First-principles data

With HSE06, we obtain for a (100) film of Ni2AuZn (about 8 Å thick (on the ordered crystal's own axes), with Ag for the outermost Au) (remark: doubtful: the run may have ended in a false, metastable or unconverged electronic or spin state) a net magnetic moment μ of 0.23 μB per atom.
With PBEsol, we obtain for LaPrLi2In10 (I4/mmm, No. 139) a net magnetic moment μ of 0.17 μB per atom.
Calculations on PrCo2B2 (I4/mmm, No. 139) with PBEsol yield a net magnetic moment μ of 0.36 μB per atom. In experiments on PrCo2B2 (I4/mmm), the saturation moment per atom is 0.334 μB.
Calculations on a (110)-oriented Ca3Co4Ga2 surface (C2/m, No. 12) (film thickness 7.6 Å) with HSE06 yield a net magnetic moment μ of 0.67 μB per atom.
With r2SCAN, we obtain for RuRhNi2Cu8 (I4/mmm, No. 139) a net magnetic moment μ of 0.20 μB per atom.
Calculations on Mn3Co5 (Pmm2, No. 25) with v2-sregTM (remark: doubtful) yield a net magnetic moment μ of 0.70 μB per atom.
With HSE06, we obtain for a thin (001)-oriented layer of FeAs (thickness t ≈ 9 Å) (remark: not the ground state) a net magnetic moment μ of 1.15 μB per atom.
With LDA, we obtain for the (010) surface of Co3PdNi (Cmcm) (11.2 Å film) a net magnetic moment μ of 1.21 μB per atom.
Calculations on the (11-20) surface of hexagonal Gd2O2S (P-3m1) (5.7 Å film) with PBEsol+SOC yield a net magnetic moment μ of 2.78 μB per atom.
Calculations on Rb2TiF5 (Immm, No. 71) with SCAN+rVV10 yield a net magnetic moment μ of 0.12 μB per atom.
With HSE06, we obtain for Co2B (I4/mmm) a net magnetic moment μ of 0.71 μB per atom. In the lab, Co2B (I4/mcm) shows a saturation moment per atom of 0.5222 μB (single crystal, easy-axis spontaneous magnetization from Arrott-Belov plots).
With PBEsol, we obtain for a (110)-oriented Heusler DyPd2In surface (film thickness 4.7 Å) a net magnetic moment μ of 1.15 μB per atom.